1. huntite-type GdFe₃(BO₃)₄: HSE bulk modulus 182 GPa
2. Hf₃Si₂ in P4/mbm, tetragonal: PET-OMat (a learned potential that was trained on PBE), at its own relaxed structure and not DFT's volume 18.1 Å³/atom
3. cubanite (CuFe₂S₃) in Pnma, orthorhombic: rev-vdW-DF2 energy of formation -0.41 eV/atom
4. hexagonal LaBr₃ in P6₃/m, hexagonal: HSEsol calculated least direct gap 4.56 eV; vs experiment: band gap 5.9 eV
5. NaSb in P21/c: rVV10 volume 30.2 Å³/atom; vs experiment: volume 29.80 Å³/atom (diffraction)
6. B1 NbC: HSE (remark: the same as its TO mode, since it is a metal in this method) LO phonon at Γ 547 cm⁻¹
7. hexagonal perovskite Ba₃MgSb₂O₉, at the r2SCAN+rVV10 geometry: r²SCAN electronic permittivity 3.70
8. chalcostibite CuSbS2 in Pnma: r²SCAN+rVV10 (remark: with the DFT code's ε∞) static permittivity 23.0; vs experiment: static permittivity 100 (295 K, at 10 GHz, along chain axis)